Calculated properties

1. ordered GaP0.5Sb0.5 (space group P-4m2), (001) plane strained biaxially by +1.5%: WC (remark: doubtful: the gap is so narrow that the bands may be crossed or inverted) computed minimum direct band gap 0.043 eV
2. indium(I) bromide (InBr) (space group Cmcm): HSE06@PBE computed minimum direct band gap 1.883 eV [measured: smallest direct gap = 2.33 eV (2 K, polarised reflection)]